r2SCAN+SOC gives arsenic incorporated on the tellurium sublattice (AsTe) (next to 1 Sn, 1 Ti and 1 Zr) in Zr<sub>2</sub>TiSnTe<sub>8</sub> [P2/m] (substituted fraction x = 1/16) (remark: doubtful: it includes the strain energy of another functional's geometry) an energy of substitution of 1.01 eV. SOGGA predicts that the (110) surface of Co2CuAl3 [P4/mmm] (10.0 Å film) has a DOS within ~0.2 eV of E<sub>F</sub> of 0.471 states/eV per atom, a spin polarization near the Fermi level of -12.16 % and a largest atomic spin magnetic moment of 0.731 Bohr magnetons. vdW-DF2 predicts that arsenic incorporated on the sulfur sublattice (AsS) (site 3 of 3) in a sheet of In<sub>2</sub>S<sub>3</sub> (substituted fraction x = 1/12) has a M<sub>tot</sub> per cell of 1 Bohr magnetons and a largest atomic spin magnetic moment of 0.361 Bohr magnetons. rev-vdW-DF2 predicts that the neutral molybdenum vacancy (VMo) in Ti<sub>2</sub>MoAl<sub>5</sub> [P4/mmm] (32 atoms per supercell, pure elements as reference) (remark: doubtful: it includes the strain energy of another functional's geometry) has a formation energy of 0.56 eV. HSE06 gives a MoRh<sub>4</sub>Pt<sub>4</sub>(1 0 0) slab [I4/mmm] (8.2 Å thick film) a calculated band gap of 0.00 eV. LDA predicts that a neutral Pd-on-Y antisite in YPdBC [P4/nmm] (32-atom cell, from the pure elements) (remark: doubtful: it includes the strain energy of another functional's geometry) has a formation energy of 5.08 eV. HSE06 predicts that La<sub>3</sub>NiInSbS<sub>6</sub> [P1] (small pair separation) (remark: not the ground state) has a calculated width of the largest electronic gap close to E<sub>F</sub> of 1.132 eV, a calculated electronic gap between occupied and empty levels of 1.132 eV, a M<sub>tot</sub> per cell of 4 Bohr magnetons and a largest atomic spin magnetic moment of 1.548 Bohr magnetons. HSE12s gives a Cu<sub>2</sub>HgGeSSe<sub>3</sub>(0 1 0) slab [Cm] (16.1 Å thick film) an EA of 4.86 eV. SCAN+rVV10 gives a Pb<sub>3</sub>CdS<sub>2</sub>Se<sub>2</sub>(11-20) slab [R-3m] (6.2 Å thick film) an EA of 4.50 eV. PBEsol predicts that a (11-20) film of BaPdAs (roughly 9 Å in thickness, outermost Pd sites occupied by Ni) has a workfunction of 3.18 eV. HSE06 gives Ba<sub>3</sub>LaRuZnO<sub>8</sub> [Amm2] a calculated band gap of 2.55 eV. MS1 gives TaReSi [P-62m] (remark: doubtful: it includes the strain energy of another functional's geometry) an E<sub>f</sub> of -0.37 eV/atom. MGGAC gives Ta<sub>2</sub>VFe [P4/mmm] (remark: doubtful) a DOS within ~0.2 eV of E<sub>F</sub> of 0.710 states/eV per atom, a ⟨v<sub>F</sub>⟩ of 4.106 10⁵ m/s and a largest atomic spin magnetic moment of 1.266 Bohr magnetons. PBEsol predicts that CoPd3Ni3 [Imm2] has a DOS within ~0.2 eV of E<sub>F</sub> of 1.274 states/eV per atom, a spin polarization near the Fermi level of -75.07 %, a G<sub>VRH</sub> of 84.26 GPa, a VRH-averaged elastic modulus E of 223.4 GPa, a largest atomic spin magnetic moment of 1.952 Bohr magnetons and a Hill-averaged Poisson ratio of 0.325. PET-OMat-S (machine-learned potential) predicts that RuNi<sub>8</sub> [I4/mmm] has a c<sub>44</sub> of 132.0 GPa, a Hill-averaged Poisson ratio of 0.295, a polycrystalline longitudinal sound velocity of 5.825 km/s, a S-wave velocity of the polycrystalline material of 3.138 km/s and a Debye temperature from elastic constants of 466.6 K. PBEsol+DMFT predicts that ScPd<sub>6</sub>Sb [P4/mmm] has a highest long-lived on-site d-electron moment in the paramagnetic (PM) phase of 0.005 Bohr magnetons, a maximum instantaneous local moment of a d shell of 0.678 Bohr magnetons and a quasiparticle mass enhancement factor m*/m<sub>b</sub> of 1.027. r2SCAN predicts that PdPt<sub>3</sub>Se<sub>8</sub> [R-3] (remark: doubtful: differences from other cells or methods may come from unequal k-meshes, smearings or other settings) has a c<sub>44</sub> of 32.81 GPa. r2SCAN gives a MgSnGe<sub>2</sub>O<sub>6</sub>(0 0 1) slab [C2/c] (5.4 Å thick film) an EA of 2.64 eV. LDA gives a (0001) film of Ni<sub>2</sub>Sn<sub>3</sub> (roughly 12 Å in thickness, outermost Sn sites occupied by Ge) a workfunction of 4.54 eV. PBEsol gives the (010) surface of Zr2Co2Al [Immm] (15.6 Å film) a surface energy per unit area of 2.28 J m-2. HSE06 gives a SrRu<sub>2</sub>O<sub>6</sub>(11-20) slab [P-31m] (5.2 Å thick film) a calculated minimum direct band gap of 0.978 eV. In experiments on bulk SrRu2O6 (P-31m), the band gap is 0.4 eV (single crystal, 10 K, Ru L3 RIXS). HSE03 predicts that SrNiSi<sub>2</sub> [R3m] has a DOS within ~0.2 eV of E<sub>F</sub> of 0.268 states/eV per atom and a ⟨v<sub>F</sub>⟩ of 5.403 10⁵ m/s. AM05 predicts that a Mg<sub>2</sub>LaInSi(1 0 0) slab [I4mm] (8.8 Å thick film) has a workfunction of 3.01 eV. HSE12 gives LuInSc<sub>2</sub>Tl<sub>4</sub>Se<sub>8</sub> [C2/m] (remark: doubtful: it includes the strain energy of another functional's geometry) a ΔE<sub>mix</sub> vs. P2/m LuScTl<sub>2</sub>Se<sub>4</sub> and P2/m InScTl<sub>2</sub>Se<sub>4</sub> of 5.377 meV/atom. r2SCAN+rVV10 gives bismuth incorporated on the selenium sublattice (BiSe) (site 7 of 7) in a sheet of Sn<sub>4</sub>SSe<sub>7</sub> (substituted fraction x = 1/21) (remark: doubtful) a workfunction of 5.79 eV. r2SCAN+SOC predicts that Hf substituting for Ca in Ca3InO [Pm-3m] (1 in 21) has a DOS within ~0.4 eV of E<sub>F</sub> of 0.448 states/eV per atom. HISS gives a Sc<sub>2</sub>In<sub>2</sub>GaN<sub>5</sub>(1 1 0) slab [C2/m] (12.1 Å thick film) an ionisation energy of 5.04 eV. r2SCAN+rVV10 predicts that a sheet of 3R-WS<sub>2</sub> (4 layers thick) (remark: doubtful) has an ionisation energy of 5.40 eV. As measured, WS2 (R3m) has an ionisation energy of 5.74 eV (film, 1 layer). HSEsol predicts that a SrMn<sub>2</sub>F<sub>6</sub>(0 1 0) slab [C2/m] (6.1 Å thick film) (remark: not the ground state) has a magnetic moment of 1.11 μB/atom. vdW-DF-cx predicts that a ScBi<sub>2</sub>S<sub>4</sub>Cl(0 1 0) slab [C2/m] (3.9 Å thick film) has a calculated minimum direct band gap of 2.288 eV. HISS gives Ca3In3Sn2 [Cmcm] a calculated band gap of 0.00 eV. TM gives Y substituting for Sr (site 3 of 3) in Sr3Sc4O9 [R3] (1 in 6) a M<sub>tot</sub> per cell of 1 Bohr magnetons and a largest atomic spin magnetic moment of 0.082 Bohr magnetons.